InBi (P4/nmm, #129) (uniaxial strain ∥ [001]: +2.4%, transverse dimensions constant) was studied in DFT (PBE) (remark: without LO-TO splitting), where its highest phonon wavenumber at q = 0 (without LO–TO splitting) equals 115 cm-1.
Within LAK, ZrTiSe4 (P21) is found to have a calculated band gap of 0.5 eV.
Sr2HfZrO6 (I4/m) (-1.5% biaxial strain in the (001) plane) was studied in DFT (PBE) (remark: doubtful), where its directionally averaged hole effective mass (harmonic mean) equals 1.357 m0.
Within DFT (PBE), Sr<sub>2</sub>AgAuBi<sub>2</sub> (P-6m2, #187) is found to have a unit cell dimension a of 4.915 Å, a unit cell dimension c of 8.855 Å, a ρ<sub>calc</sub> of 8.048 g/cm³ and a ⟨d<sub>NN</sub>⟩ of 3.091 Å.
PtCu (I41/amd) was studied in DFT (PBEsol), where its electronic DOS in a window of about ±0.2 eV centered on the Fermi energy equals 0.830 states/eV per atom and its ⟨v<sub>F</sub>⟩ equals 2.785 10⁵ m/s.
MnFePt6 (P4/mmm) (+0.8% biaxial strain in the (100) plane) was studied in DFT (PBE), where its electronic DOS in a window of about ±0.2 eV centered on the Fermi energy equals 0.808 states/eV per atom, its spin polarization around the Fermi energy equals 2.84 % and its largest local spin magnetic moment μ<sub>spin</sub> equals 3.808 μB.
Within r2SCAN+D3(BJ), Ga<sub>2</sub>NP (Amm2, #38) is found to have a formation energy of 0.0 eV per atom.
Within PET-OMAD-S (machine-learned potential), PbGe9 (Imm2) (-4.5% uniaxial strain along [100]) is found to have an E<sub>strain</sub> of 13.32 meV per atom and a uniaxial stress (tension positive) of -3.882 GPa.
Measurements on SrSb2O6 (P-31m) find a = 5.272, c = 5.366 Å (294 K, diffraction). Within DFT (PBE), PbSb2O6-type SrSb2O6 (P-31m) is found to have a unit cell dimension a of 5.353 Å, a unit cell dimension c of 5.464 Å, a ρ<sub>calc</sub> of 5.231 g/cm³ and a ⟨d<sub>NN</sub>⟩ of 2.084 Å.
NbSSe (P-3m1, #164) was studied in PBE+D3(BJ), where its electronic DOS in a window of about ±0.2 eV centered on the Fermi energy equals 0.886 states/eV per atom.
LaMnRuSi<sub>2</sub> (I-4m2, #119) (uniaxial strain ∥ [100]: +3%, transverse dimensions constant) was studied in DFT-LDA, where its electronic DOS in a window of about ±0.2 eV centered on the Fermi energy equals 0.732 states/eV per atom, its spin polarization around the Fermi energy equals -29.37 % and its largest local spin magnetic moment μ<sub>spin</sub> equals 2.276 μB.
Within DFT (PBEsol), SnWO5 (Pmn21) (remark: doubtful) is found to have a directionally averaged hole effective mass (harmonic mean) of 2.337 m0.
Within DFT (PBEsol), ScTaO<sub>4</sub> (Cmmm, #65) (biaxial ε<sub>∥</sub> = +0.8%, (001) plane) is found to have an E<sub>strain</sub> of 1.444 meV per atom and an avg. in-plane stress (+ = tension) of 2.766 GPa.
SnWSe4 (P2/m) was studied in r2SCAN+rVV10, where its electronic DOS in a window of about ±0.2 eV centered on the Fermi energy equals 0.321 states/eV per atom.
ordered Hg<sub>0.5</sub>Zn<sub>0.5</sub>S (P6<sub>3</sub>mc, #186) (P3m1 site ordering, fraction of unlike pairs = 50%) was studied in Stillinger-Weber (force field), where its energy relative to the P3m1 ordering with 25% unlike pairs equals -0.524 meV per atom.
Within PET-OMAD-S+D3(BJ) (machine-learned potential), Cd₂AsBr (P3m1, no. 156) (remark: doubtful: the cell is unstable against strain in DFT) is found to have an isotropic shear modulus μ (Hill approximation) of 7.37 GPa, a Young's modulus (Voigt–Reuss–Hill average) of 20.63 GPa, an elastic tensor component C<sub>11</sub> of 69.55 GPa, an elastic tensor component C<sub>12</sub> of 47.02 GPa, an elastic tensor component C<sub>13</sub> of 16.14 GPa and an elastic tensor component C<sub>33</sub> of 39.12 GPa.
MgSnS<sub>2</sub> (P4mm, #99) was studied in SCAN, where its CBM effective mass equals 0.29 m0.
Within DFT (PBEsol), ordered PbSe<sub>0.2</sub>Te<sub>0.8</sub> (R-3m, #166) (under uniaxial strain of -1.5% in the [11-20] direction) is found to have a calculated band gap of 0.4 eV.
Experimentally, SiC (P63mc) has a density of 3.2 g/cm³ (2H wurtzite, single crystal, X-ray density, X-ray diffraction) and a = 3.081, c = 5.039 Å (α, wurtzite). 2H-SiC (P63mc) (started as wurtzite) was studied in DFT-LDA, where its ρ<sub>calc</sub> equals 3.257 g/cm³, its ⟨d<sub>NN</sub>⟩ equals 1.876 Å, its unit cell dimension a equals 3.064 Å, its unit cell dimension c equals 5.029 Å and its minimum distance from Si to any other atom equals 1.876 Å.
Measurements on Sb2Se3 (Pnma) find a volume of 27.09 Å³/atom (diffraction). Within PBE+D3(BJ), Sb<sub>2</sub>Se<sub>3</sub> (C2/m, #12) is found to have a volume of 26 Å3/atom.
Within GFN1-xTB (tight binding), AlB<sub>3</sub>P<sub>4</sub> (Imm2, #44) (at a pressure of 2 GPa) is found to have an electronic DOS in a window of about ±0.2 eV centered on the Fermi energy of 0.152 states/eV per atom.
CdPtH<sub>6</sub> (R-3, #148) was studied in DFT (PBEsol) (remark: doubtful), where its directionally averaged hole effective mass (harmonic mean) equals 0.390 m0.
L10 CoPd (spin-unpolarized) was studied in r2SCAN meta-GGA, where its electronic DOS in a window of about ±0.4 eV centered on the Fermi energy equals 2.214 states/eV per atom and its relative energy (reference: run with ferromagnetic initial moments) equals 839.8 meV per Co atom.
A sheet of Ge2SSe was studied in DFT (PBEsol), where its E<sub>vac</sub> − E<sub>CBM</sub> equals 3.4 eV.